formula	space group	case	method	remark	result	experiment
Mn3Ge2	R-3m	-	r2SCAN	-	K_0 72 GPa	-
orthorhombic Ti4SiN2	Cmcm	-	PBEsol	-	calculated energy gap 0.00 eV	-
monoclinic Sr3ZnIn	P21/m	-	r2SCAN	-	mean atomic volume 37.6 Å³/atom	-
tetragonal Mg5SeS4	I4/m	-	r2SCAN+rVV10	-	net magnetic moment μ 0.00 μB/atom	-
tetragonal MgCdTe2	P-4m2	temperature: 300, mass of: Cd, mass: 65.4	Boltzmann equation in r2SCAN+rVV10, with Cd's mass set to 65.4	-	coherence fraction κ_C/(κ_P + κ_C) at 300 K from r2SCAN BTE calculations with one element's mass modified 0.58 %; four-phonon contribution to the total scattering rate of heat-carrying phonons at 300 K with one element's mass modified (BTE, r2SCAN) 31.7 %; phonon MFP at 50% κ_L accumulation at 300 K from the r2SCAN BTE with the atomic mass of one element modified 177.8 nm; r2SCAN phonon thermal conductivity in the a direction at 300 K from Boltzmann transport theory with one element's mass artificially altered 7.98 W/(m K); b-direction κ_ph at 300 K from the Peierls–Boltzmann equation at the r²SCAN level, with one element assigned a different atomic mass 7.98 W/(m K); c-axis lattice thermal conductivity at 300 K from the Boltzmann transport equation in r2SCAN with the atomic mass of one element altered 7.55 W/(m K)	-
rhombohedral YHf3N4(01-18)	R-3m	-	PBEsol	-	work function φ 2.12 eV	-
tetragonal Sr2Pt3ZnSi4	P-4m2	-	Ziman's formula (on r2SCAN's electron-phonon coupling, with PBEsol's spin-orbit correction)	-	(1/ρ)(dρ/dT) of the phonon-limited resistivity at 300 K in r2SCAN with any SOC correction 0.363 % per K	-
rhombohedral Sr6CaZr(BO3)6	R-3	-	harmonic phonons in HSE06 (as a correction to r2SCAN's)	-	1D u_rms (Sr, 298 K, HSE06) 0.096 Å; average vibrational frequency of Sr (HSE06) 127 1/cm	-
tetragonal YPb2	I41/amd	-	r2SCAN	-	density 9.79 g/cm³; signed distance to the hull of all other phases (positive above) 10 meV per atom; cohesive energy (E_coh) 3.75 eV per atom; density of states at the Fermi level 0.51 per eV per atom	-
tetragonal TiVC	I-42d	-	r2SCAN	-	density 5.11 g/cm³; signed distance to the hull of all other phases (positive above) 69 meV per atom; cohesive energy (E_coh) 6.28 eV per atom; density of states at the Fermi level 0.44 per eV per atom	-
tetragonal CdZnTe2	P-4m2	-	Boltzmann equation in r2SCAN+rVV10	-	fractional contribution of intermode tunnelling to κ_ph at T = 300 K from the phonon Boltzmann equation in r2SCAN 1.00 %; κ_L,max/κ_L,min at 300 K (r2SCAN, BTE) 1.16; lattice contribution to the thermal conductivity along the least conducting axis at 300 K, calculated by solving the BTE with the r²SCAN functional 5.11 W/(m K); average relative linewidth ⟨Γ/ω⟩ at 300 K from the r2SCAN phonon Boltzmann equation 1.50 %; isotropically averaged lattice contribution to the thermal conductivity at 300 K (vdW-corrected r2SCAN) 5.66 W/(m K)	Cd0.5Zn0.5Te (alloy, F-43m): thermal conductivity = 2.473 W/(m K) (295 K, photopyroelectric diffusivity and effusivity)
orthorhombic Ba3ZnGa	Cmcm	-	r2SCAN with the coupling to phonons	-	Sommerfeld coefficient γ (r2SCAN, SOC-corrected where applicable) 9.73 mJ/(mol K²)	-
PrZn2Ga2	I4/mmm	(112) surface	r2SCAN	-	surface energy γ 1.21 J m-2	-
CaCrTeO6	Cc	temperature: 300, mass of: Ca, mass: 139.0	Boltzmann equation in the hybrid HSE06, with Ca's mass set to 139	-	phonon ⟨Γ/ω⟩ at 300 K (HSE06, BTE, modified mass for one element) 1.77 %; coherence fraction κ_C/κ_L at 300 K (HSE06 phonon BTE, one element's mass changed) 7.16 %; HSE06-BTE ratio of four-phonon to total scattering for heat-conducting modes at T = 300 K, with the mass of one atomic species altered 4.4 %; 50% heat accumulation mean free path Λ_50 at 300 K from the Boltzmann transport equation (HSE06, mass substitution on one element) 26.1 nm	-
monoclinic Dy6IrSe5(131)	C2/m	-	r2SCAN	-	surface energy γ 0.77 J m-2	-
tetragonal Nb4CoGe	P4/mcc	-	r2SCAN	-	formation energy per atom -0.27 eV per atom	-
BaCuGa	P63/mmc	-	rev-vdW-DF2	-	formation energy per atom -0.26 eV per atom	-
cubic Ni4H	Pm-3m	-	r2SCAN	-	net magnetic moment μ 0.48 μB/atom	-
Bi2FeO6	C2/c	-	r2SCAN	-	net magnetic moment μ 0.00 μB/atom	-
monoclinic Tb5SbTe5	C2/m	-	linear response in r2SCAN	-	electron-phonon coupling parameter λ_el-ph 0.26	-
trigonal PbTi2O6	P-31m	-	r2SCAN	-	formation energy per atom -2.52 eV per atom	-
cubic Y4AsS3	Pm-3m	spin-orbit: if heavy	phonons alone in r2SCAN, at 300 K	-	resistivity due to phonon scattering at 300 K, calculated with the r2SCAN functional and any correction for spin-orbit interaction 23.34 μΩ·cm; electron λ_mfp (300 K, r2SCAN, any SOC correction applied) 5.8 nm	-
Cu5O2(AsO4)2	P-1	temperature: 300, grain: 20, mass of: As, mass: 50.9	Boltzmann equation in r2SCAN+U, with As's mass set to 50.9	without scattering by spins	κ_ph along b (300 K, Peierls–Boltzmann equation, r²SCAN+U, mass substitution on one element) 2.73 W/(m K); κ_L along c at 300 K (r2SCAN+U BTE, modified mass for one element) 2.63 W/(m K); mean LTC at 300 K and 20 nm grain size from BTE calculations in r2SCAN with a Hubbard U correction after changing one element's atomic mass 1.62 W/(m K)	-
Mg2SiSe4	Pnma	-	HSE06	-	static dielectric constant κ 10.1	-
AlSiCN	P3m1	-	r2SCAN	-	absorption length at 30.4 nm (TDDFT) 43.0 nm; absorption length at 58.4 nm (TDDFT) 10.0 nm; R(30.4 nm) from TDDFT 0.74 %; R(58.4 nm) from TDDFT 32.6 %	-
hexagonal BaGa2O4 (barium gallate)	P63	-	HSE06	-	optical permittivity ε_opt 3.08; lowest zone-centre optical mode frequency 51 1/cm; highest phonon frequency at Γ with the non-analytical term correction 810 1/cm; mean infrared-active phonon frequency 105 1/cm	-
corundum-type Mg4Ta2O9	P-3c1	-	r2SCAN	-	density 6.22 g/cm³; signed distance to the hull of all other phases (positive above) -24 meV per atom; cohesive energy (E_coh) 6.31 eV per atom	-
triclinic Sr14Nb6O29	P1	-	r2SCAN+rVV10	-	K_0 105 GPa	-
cubic Ca3Bi4O12	Im-3m	-	r2SCAN	-	formation energy per atom -1.57 eV per atom	-
rhombohedral ScAlCO	R-3m	temperature: 300, grain: 1	HSE06	-	lattice part of the thermal conductivity parallel to c at 300 K (Boltzmann transport theory, HSE06 hybrid DFT) 17.55 W/(m K)	-
hexagonal Ti6Sn2As	P-62m	-	r2SCAN	-	formation energy per atom -0.57 eV per atom	-
sulvanite-type copper vanadium telluride	-	-	HSE06	-	lattice thermal conductivity κ_a at 300 K (Boltzmann transport, HSE06 hybrid functional) 5.28 W/(m K); lattice thermal conductivity κ_b at 300 K from HSE06 BTE calculations 5.28 W/(m K); lattice part of the thermal conductivity parallel to c at 300 K (Boltzmann transport theory, HSE06 hybrid DFT) 5.28 W/(m K); phonon mean free path at 50% cumulative lattice thermal conductivity at 300 K (BTE, HSE06) 78.5 nm; isotropic average of κ_l at 300 K in the absence of isotopic disorder (HSE06 Boltzmann transport calculation) 5.38 W/(m K); relative contribution of four-phonon processes to the scattering of heat-carrying modes at 300 K, from the Boltzmann transport equation with HSE06 15.6 %	-